DFT results

Task: estimate the r²SCAN+D3(BJ) result for monoclinic ordered Ga2Se1.5Te1.5 [Cm].
Answer: calculated VBM–CBM gap 0.5 eV

Task: estimate the hybrid DFT (HSE06) result for chalcostibite copper antimony disulfide (-2.4% biaxial strain in the (001) plane, other dimensions held).
Answer: calculated VBM–CBM gap 1.8 eV
Experiment gives unstrained CuSbS2 (Pnma) a band gap of 1.4 eV (powder, diffuse reflectance).

Q: What does DFT (r2SCAN) give for orthorhombic Ba2Cu3S5 (barium copper sulfide) [Cmmm] (+2% biaxial strain in the (001) plane)?
A: The calculated VBM–CBM gap is 0.0 eV.

Task: estimate the HSEsol+SOC result for tetragonal intermetallic Ni3CuAl2 [P4/mmm].
Answer: calculated VBM–CBM gap 0.0 eV

Q: What does rVV10 give for orthorhombic IF3 (iodine trifluoride) [Cmc21] (at 1 GPa)?
A: The calculated VBM–CBM gap is 1.2 eV.

Q: What does DFT (LDA) give for VTaCO [P-6m2]?
A: The calculated VBM–CBM gap is 0.0 eV.

Q: What does r²SCAN0 give for monoclinic OsRuFe2P8 (osmium ruthenium iron phosphide) [C2/m]?
A: The calculated VBM–CBM gap is 2.4 eV.

Q: What does DFT (r2SCAN) give for monoclinic Na2In3Br5 (sodium indium bromide) [C2/m]?
A: The calculated VBM–CBM gap is 2.2 eV.

Task: estimate the hybrid DFT (HSE06) result for monoclinic Ti2Bi5S12 (titanium bismuth sulfide) [C2/m].
Answer: calculated VBM–CBM gap 0.0 eV

Q: What does HSE06+D3(BJ) give for trigonal PtSSe [P3m1] (remark: doubtful: it relaxed to a cell whose proportions differ from the given one's by over 8%)?
A: The calculated VBM–CBM gap is 0.0 eV.

Task: estimate the DFT (r2SCAN) result for orthorhombic intermetallic Rh3PtAl4 [Pmmm] (at 3 GPa).
Answer: calculated VBM–CBM gap 0.0 eV

Q: What does hybrid DFT (HSE06) give for MoAl2 [Cmcm]?
A: The calculated VBM–CBM gap is 0.0 eV.
As measured, MoAl2 (phase not stated) has a band gap of 0 eV (metallic, no gap).

Task: estimate the hybrid DFT (HSE06) result for rhombohedral MgPbC2O6 [R-3].
Answer: calculated VBM–CBM gap 5.7 eV

Task: estimate the DFT (PBEsol) result for Pb2Te5 [C2/m].
Answer: calculated VBM–CBM gap 0.0 eV

Q: What does hybrid DFT (HSE06) give for monoclinic SnO2 (tin dioxide) [C2/m]?
A: The calculated VBM–CBM gap is 2.9 eV.
When SnO2 (phase not stated) is measured, the band gap is 3.6 eV (bulk, approximate).

Task: estimate the HSE12s result for rhombohedral Mg2Cd4ZnS7 (magnesium cadmium zinc sulfide) [R3m].
Answer: calculated VBM–CBM gap 2.6 eV

Task: estimate the LDA (VWN) result for hexagonal intermetallic HfTi2 [P6/mmm] (on the lattice of HfZr2).
Answer: calculated VBM–CBM gap 0.0 eV

Task: estimate the HSE12s result for rhombohedral Zn5S3SeTe [R3m] (+1.5% biaxial strain in the (10-10) plane).
Answer: calculated VBM–CBM gap 1.0 eV

Task: estimate the rev-vdW-DF2 result for orthorhombic Ga4NP2Bi [Pmm2].
Answer: calculated VBM–CBM gap 0.0 eV

Task: estimate the vdW-DF3-opt1 result for GaAl2PAs2 [I-4m2] (+1% uniaxial strain along [001]).
Answer: calculated VBM–CBM gap 1.4 eV

Q: What does DFT (LDA) give for 1T-HfS2 [P-3m1]?
A: The calculated VBM–CBM gap is 0.9 eV.
Measurements on it find a band gap of 2.01 eV (CdI2-type layered hexagonal, single crystal, 300 K, optical absorption).

Q: What does evGW0@r²SCAN give for cubic Sr2CdH6 (strontium cadmium hydride) [Fm-3m] (on the lattice of Ba2CdH6)?
A: The calculated VBM–CBM gap is 3.0 eV.

Task: estimate the hybrid DFT (HSE06) result for rhombohedral Al2In3P3As2 [R3m].
Answer: calculated VBM–CBM gap 1.4 eV

Q: What does rVV10 give for rhombohedral GaSF [R3m]?
A: The calculated VBM–CBM gap is 2.7 eV.